We ran GGA-PBE on ZnTe in F-43m and found that its volume is 29.7 Å³ per atom. Experiment gives ZnTe (F-43m) a volume of 28.22 Å³/atom (diffraction).

When Y2BiAs in No. 123 is calculated with GGA-PBEsol, the bulk modulus is 69 GPa.

We ran GGA-PBEsol on Zn3CdTe4 in P-43m and found that its bulk modulus is 48 GPa.

When ordered Ba0.5Sr0.5Mg2Sb2 in No. 12 is calculated with GGA-PBEsol, the density is 4.375 g/cm³, the mean distance to the nearest neighbour is 2.976 Å, the lattice constant a is 17.82 Å, the lattice constant b is 4.739 Å, the lattice constant c is 8.186 Å and the β of the conventional cell is 117.3 °.

When Mo3Ir in No. 187 is calculated with RPBE, the density of states within about 0.2 eV of the Fermi level is 1.003 states/eV per atom and the mean Fermi velocity is 3.924 10⁵ m/s.

We ran MACE-MPA-0 (machine-learned potential) on AuAg2Sn in No. 187 and found that its bulk modulus is 66 GPa.

We ran rigid-ion Morse (force field) on ordered Mg0.5Zn0.5O in No. 115 (+1.6% equibiaxial strain in (100), other strain components zero) and found that its energy relative to the unstrained cell is 5.581 meV/atom and its mean in-plane stress, positive in tension is 4.543 GPa.

We ran PBE+D3 on B2NP in No. 38 and found that its hole mass (harmonic mean over directions) is 0.263 m_e, its shear modulus (Hill average) is 77.68 GPa, its Young's modulus (Hill average) is 200.2 GPa, its Poisson's ratio (Hill average) is 0.288 and its longitudinal speed of sound in a polycrystal is 10.07 km/s.

When Cd3SnTe4 in No. 123 is calculated with GGA-PBE, the formation energy is -0.29 eV per atom.

We ran PET-OMat-S (machine-learned potential) on YNi2B2C in No. 139 and found that its volume is 10.9 Å³ per atom.

We ran PBEsol+D3(BJ) on beta-SiC (under biaxial strain of -2.4% in the (001) plane) (remark: doubtful) and found that its hole mass (harmonic mean over directions) is 0.508 m_e. As measured, unstrained SiC (3C, F-43m) has a hole mass of 0.45 m_e.

We ran PET-OMAD-S (machine-learned potential) on rock-salt HfC (uniaxially strained by -3% along [001]) (remark: without LO-TO splitting) and found that its highest zone-center phonon frequency is 513 cm⁻¹.

We ran GGA-PBEsol on BaRh2P2 in No. 139 and found that its calculated band gap is 0.00 eV. As measured, BaRh2P2 (I4/mmm) has a band gap of 0 eV (a metal, no gap).

We ran GGA-PBEsol on ordered Ga0.5Al0.5N in No. 123 (remark: without LO-TO splitting) and found that its highest zone-center phonon frequency is 642 cm⁻¹.

When RuAgPt2 in P3m1 is calculated with GGA-PBEsol (remark: without LO-TO splitting), the highest zone-center phonon frequency is 221 cm⁻¹.

When zinc-blende InP (pressurized to 3 GPa) is calculated with DFT-LDA, the volume is 23.8 Å³ per atom. Experiment gives InP (F-43m) at ambient pressure a volume of 25.41 Å³/atom (diffraction).